Calculated properties

crystal & symmetry & case & theory & result & experiment \\
\hline
trigonal Mn2CrSr2P3 & P3m1 & - & r2SCAN meta-GGA & formation energy from the elements -0.86 eV/atom & - \\
monoclinic Cu2Li2GeO5 & C2 & - & r2SCAN meta-GGA & net spin moment 0.00 Bohr magnetons per atom & - \\
rhombohedral ScYSeS & R3m & - & DFT (PBE) & B_0 85 GPa & - \\
hexagonal AlLiAsCl7 & P6_3mc & - & r2SCAN+D4 & cell volume per atom 26.9 Å^3/atom & - \\
tetragonal Sn4AuRb5 & I-4 & - & r2SCAN meta-GGA & theoretical band-gap energy 0.90 eV & - \\
Li2HfN2 & P63mc & - & r2SCAN meta-GGA & cell volume per atom 10.2 Å^3/atom & - \\
trigonal VRuMnO6 & P312 & - & r2SCAN+U & cell volume per atom 10.4 Å^3/atom & - \\
LuGaO3 & P63/mmc & - & r2SCAN meta-GGA & cell volume per atom 11.9 Å^3/atom & - \\
PdF2 & I41/amd & - & PBE0 & maximum local moment m_max 1.44 Bohr magnetons; μ_0M 0.00 T; lowest energy among non-FM spin configurations, referenced to FM -90 meV per magnetic atom & - \\
rhombohedral CoCa4O5 & R-3m & - & r2SCAN+U & formation energy from the elements -2.85 eV/atom & - \\
orthorhombic CdGeP2 & Pna2_1 & gap: HSE06, wavelength: 589, thickness: 500 & r2SCAN+D4 with independent particles and HSE06's gap, at long wavelengths & static refractive index in the independent-particle approximation 3.11; static birefringence Δn (IPA) 0.051 & CdGeP2 (I-42d): size of the birefringence 0.0135 (at 2100 nm, optically positive, prism); CdGeP2 (chalcopyrite, I-42d): refractive index 3.15 (at 10600 nm) \\
tetragonal CdAu6Y & P4/mmm & - & DFT (PBE) & net spin moment 0.00 Bohr magnetons per atom & - \\
WF3 & Pm-3m & - & HSE06 hybrid DFT & cell volume per atom 17.2 Å^3/atom & - \\
orthorhombic IrFeSi & Pnma & - & r2SCAN meta-GGA & maximum local moment m_max 3.03 Bohr magnetons; μ_0M 0.86 T; abs(P(E_F)) 24 % & - \\
triclinic YTlI4 & P-1 & - & PET-MAD, harmonic, on a structure that the potential relaxed and DFT didn't & frequency of the softest zone-centre optic mode with a machine-learning interatomic potential (negative when imaginary) 19 cm^-1; highest Γ-point phonon frequency without LO-TO splitting (machine-learning potential) 172 cm^-1; lowest cell-doubling zone-boundary phonon frequency (MLIP, imaginary modes shown as negative) 8 cm^-1; frequency of the most unstable phonon mode with a machine-learned interatomic potential (negative, or 0 if all modes are stable) 0 cm^-1; highest phonon frequency from a machine-learned interatomic potential 186 cm^-1; MLIP-predicted mean phonon wavenumber 71 cm^-1 & - \\
orthorhombic Ir5MgB4 & Cmmm & - & r2SCAN meta-GGA & formation energy from the elements -0.18 eV/atom & - \\
Lu2Pt2Al & Immm & - & r2SCAN meta-GGA & formation energy from the elements -1.24 eV/atom & - \\
VW2AlB4 & Pmmm & no spin & r2SCAN meta-GGA & cell volume per atom 9.8 Å^3/atom & - \\
Rb2MnBr5 & P4/mmm & - & r2SCAN+U+rVV10 & D_calc 3.78 g/cm^3; signed distance to the hull of all other phases (positive above) 43 meV atom⁻¹; DOS at the Fermi level 0.17 per eV per atom & - \\
orthorhombic ZnDyCsTe3 & Cmcm & - & r2SCAN meta-GGA & cell volume per atom 36.8 Å^3/atom & volume 35.46 Å³/atom (153 K, diffraction) \\
Cs3HSe2O8 phase III & - & - & HSE06 hybrid DFT & theoretical band-gap energy 6.12 eV & - \\
rhombohedral TmErN2 & R-3m & - & DFT (PBEsol) & cell volume per atom 13.6 Å^3/atom & - \\
trigonal Mg2SrSb2 & P-3m1 & - & r2SCAN+rVV10 & D_calc 4.20 g/cm^3; energy of cohesion 3.16 eV/atom & density 4.2 g/cm³ (Al2CaSi2 type, X-ray density) \\
Ca2AlAsO6 & P21/c & - & HSE06 hybrid DFT & cell volume per atom 10.0 Å^3/atom & - \\